Simulation summary

We ran AM05 on Sc2HfP2 (space group Immm) and found that its average volume per atom is 19.9 A^3/atom.
We ran DFT-r2SCAN on AgHfTa (space group P4/nmm) and found that its DOS within ~0.2 eV of EF is 0.803 states/eV per atom, its Drude plasma energy ħω_p averaged over directions is 4.684 eV, its ħω_p,ab is 5.119 eV, its ħω_p,c is 3.661 eV, its ⟨ρλ⟩ (orientational average) is 10.30 10⁻¹⁶ Ω m² and its basal-plane ρλ is 8.490 10⁻¹⁶ Ω m².
We ran DFT-PBEsol on HfSc2Zn (space group P4/mmm) and found that its ΘD (elastic) is 306.3 K.
We ran HISS+SOC on AgCsMgS2 (space group Cmme) (+3% biaxial strain in (010), no Poisson relaxation) and found that its frequency of the lowest Γ-point optical mode (negative values denote imaginary frequencies) is 14.32 1/cm.
When RbNa2H3 (space group Immm) (on the lattice of CsNa2H3) is calculated with DFT-HSE06, the calculated smallest direct gap is 4.218 eV.
When AlAsPSc (space group P3m1) is calculated with DFT-PBEsol, the effective mass of electrons is 0.69 m_0.
When KRbS4Sb2 (space group C2) (+1.6% biaxial strain in (001), no Poisson relaxation) is calculated with DD-RSH-CAM, the calculated smallest direct gap is 3.163 eV.
When Au2CdCuSc2 (space group I4/mmm) is calculated with BEEF-vdW, the average volume per atom is 18.9 A^3/atom.
We ran r2SCAN+rVV10 on GeSiTi (space group Fdd2) and found that its average volume per atom is 14.8 A^3/atom.
We ran DFT-HSE06 on Cs2HgPo2 (space group C2/m) (uniaxial strain ε = +0.5% along [001]) and found that its calculated smallest direct gap is 1.821 eV.
We ran HISS on Ge2Ni2PdV (space group P4mm) (at 15 GPa) and found that its calculated band gap is 0.00 eV.
We ran DFT-PBEsol on GaN4Ti3 (space group Pm-3m) and found that its bulk modulus K is 267 GPa.
We ran HSEsol on NiAlGe (space group F-43m) (+2.4% uniaxial strain along [110], other dimensions held) and found that its calculated band gap is 0.00 eV.
We ran DFT-r2SCAN on CuMg2Sc2 (space group I4/mmm) (uniaxial strain ε = -1% along [100]) (remark: without LO-TO splitting) and found that its highest phonon wavenumber at q = 0 (without LO–TO splitting) is 265 1/cm.
We ran rMS-RPBEl on LaO4P (space group I41/a) and found that its average volume per atom is 12.7 A^3/atom. When LaO4P (P21/c) is measured, the volume is 12.79 Å³/atom (diffraction).
We ran DFT (LDA) on N2OTaY (space group Fmm2) and found that its effective mass of electrons is 0.41 m_0.
When BaFSe2Y (space group P4/mmm) is calculated with BEEF-vdW, the calculated band gap is 1.73 eV.
We ran MACE-MPA-0 (machine-learned potential) on Ba2SrZnS4 (space group P2/m) (remark: without LO-TO splitting) and found that its highest phonon wavenumber at q = 0 (without LO–TO splitting) is 262 1/cm.
We ran PBEsol+DMFT on F2Mn2OSr2Te2 (space group I4/mmm) (using the Sr2Mn2OSe2F2 cell parameters) and found that its largest screened d-shell local moment in the paramagnetic phase is 4.747 μ_B and its largest unscreened (instantaneous) d-shell local moment is 4.773 μ_B.
We ran optB86b-vdW on Ba4CdZn (space group Cmmm) (remark: doubtful: it includes the strain energy of another functional's geometry) and found that its formation energy per atom is -0.20 eV per atom.
We ran DFT-PBEsol on BaPtTe (space group I41md) (remark: doubtful: the gap is so narrow that the bands may be crossed or inverted) and found that its calculated smallest direct gap is 0.048 eV.
We ran DFT-HSE06 on C2HfN2Zr3 (space group Cmmm) and found that its formation energy per atom is -1.50 eV per atom.
We ran DFT-HSE06 on Hf3MoRu2 (space group P4/mmm) and found that its c44 is 78.14 GPa, its isotropic Poisson ratio (VRH) is 0.308, its longitudinal wave velocity of the polycrystalline aggregate is 4.817 km s⁻¹, its shear sound speed (polycrystalline) is 2.538 km s⁻¹ and its ΘD (elastic) is 327.0 K.
When HfSnTe6Zr (space group P3m1) is calculated with DFT-HSE06 (remark: doubtful: it includes the strain energy of another functional's geometry), the formation energy per atom is -0.72 eV per atom.
When Al2As3B3Sb2 (space group Imm2) is calculated with MACE-MPA-0 (machine-learned potential) (remark: doubtful: it relaxed to a cell whose proportions differ from the given one's by over 8%), the modulus of rigidity (Hill average) is 32.44 GPa, the VRH Young's modulus is 86.45 GPa, the isotropic Poisson ratio (VRH) is 0.332, the theoretical Vickers hardness (Hv, empirical model) is 4.899 GPa, the longitudinal wave velocity of the polycrystalline aggregate is 5.155 km s⁻¹ and the shear sound speed (polycrystalline) is 2.583 km s⁻¹.
We ran r2SCAN+rVV10 on CrGa2O4 (space group P-3m1) and found that its frequency of the lowest Γ-point optical mode (negative values denote imaginary frequencies) is 50.58 1/cm.
We ran DFT-r2SCAN on Cs4KNaAt6 (space group C2/m) and found that its formation energy per atom is -1.73 eV per atom.
When Hf2Mg2Ti (space group I4/mmm) is calculated with MACE-MPA-0 (machine-learned potential), the formation energy per atom is 0.01 eV per atom.
We ran DFT-HSE06 on Cu3O (space group P6322) (on the lattice of Cu3N) and found that its DOS within ~0.2 eV of EF is 0.138 states/eV per atom.
When Cs2F5Ni (space group P4/mmm) is calculated with MACE-MPA-0+D3(BJ) (machine-learned potential) (remark: doubtful: it relaxed to a cell whose proportions differ from the given one's by over 8%), the modulus of rigidity (Hill average) is 7.92 GPa, the VRH Young's modulus is 21.51 GPa, the maximum phonon frequency at Γ (simulation cell) is 519.5 1/cm, the isotropic Poisson ratio (VRH) is 0.358, the longitudinal wave velocity of the polycrystalline aggregate is 2.969 km s⁻¹ and the shear sound speed (polycrystalline) is 1.397 km s⁻¹.
When PdTe2 (space group P-3m1) is calculated with PET-OMAD-S (machine-learned potential), the c44 is 30.45 GPa, the isotropic Poisson ratio (VRH) is 0.336, the longitudinal wave velocity of the polycrystalline aggregate is 3.660 km s⁻¹, the shear sound speed (polycrystalline) is 1.817 km s⁻¹ and the ΘD (elastic) is 211.2 K. When it is measured, the Debye temperature is 207 K (CdI2-type 1T, single crystal, calorimetric, specific heat).
When AuSn (space group I4/mmm) is calculated with vdW-DF3-opt2, the DOS within ~0.2 eV of EF is 0.452 states/eV per atom.